Computed values

## B2 Ca1 Ru2 in #139
r²SCAN results
mass per unit volume: 5.65 g/cm^3
decomposition energy (negative if stable): -20 meV per atom
cohesion energy: 5.82 eV atom⁻¹
D(E_F): 0.36 per eV per atom

## Co1 Mg1 Ni1 in #38
r²SCAN results
equilibrium crystal shape (ECS) elongation: 1.05
Wulff shape flatness: 1.02
surface energy weighted by Wulff facet area fractions: 1.719 J/m2
formation energy ΔE_f for a 5 nm crystallite: 0.105 eV atom⁻¹
Wadell sphericity of the Wulff polyhedron: 0.96

## Mn3SnN antiperovskite(210) surface
r²SCAN results
E_surf: 1.1 J/m2

## Ge2 Ni1 Y1(010) surface in #63
r²SCAN results
remark: on (010), next to Ge and Y
dissociative adsorption barrier of gas-phase H2 (r2SCAN): 0.35 eV
r2SCAN H2* dissociation barrier: 0.50 eV
DFT-r2SCAN transition-state energy for bond cleavage in H2: 0.35 eV
r2SCAN energy of H2 fragments coadsorbed on neighboring sites: -0.21 eV

## CuC2N3 in Cmcm
HSE results
computed E_gap: 3.4 eV

## Ru2 W1 Zn1(210) surface in #225
r²SCAN results
work function: 4.4 eV

## Ag1 Cu1 O4 V1 in #62
r²SCAN+U results
max. atomic moment: 0.64 μ_B
magnetization: 0.00 T
ferromagnetic stabilization energy relative to the lowest competing magnetic order: -27 meV per magnetic atom
lab value: ordered moment 0.13 μB (for Cu, 0.13 K, neutron powder diffraction)

## TiMn8Ni9Al18 in C2/m
r²SCAN results
max. atomic moment: 3.11 μ_B
magnetization: 0.56 T
spin polarization ratio at the Fermi energy (absolute value): 5 %
ferromagnetic stabilization energy relative to the lowest competing magnetic order: 15 meV per magnetic atom

## OsSbTe in P21/c
HSE results
E_form: -0.2 eV atom⁻¹

## Lu8 Mo1 O32 Y7(001) surface in #8
r²SCAN results
remark: may be polar
E_surf: 0.8 J/m2

## F6 Fe1 Li1 Rb2 in #225
r²SCAN+U results
total magnetic moment per atom: 0.0 μB/atom

## Au1 Pb15 Te24 in #1
r²SCAN+rVV10 results
total magnetic moment per atom: 0.0 μB/atom

## WC-type zirconium monotelluride(21-31) surface
r²SCAN results
E_surf: 0.9 J/m2

## Ti4InN in P63/mmc, neutral In vacancy
r²SCAN results
total magnetic moment change ΔM upon vacancy formation: 0.00 μ_B

## Cu1 Ge4 Zr2 in #63
r²SCAN results
bulk modulus B: 122 GPa

## TlPO3 in P-421c
a search for surface states (r²SCAN) results
computed extension of empty surface states into the gap from the conduction band edge: 0.01 eV
computed energy by which filled surface states extend into the bandgap: 0.03 eV
computed total in-gap energy width of surface states: 0.04 eV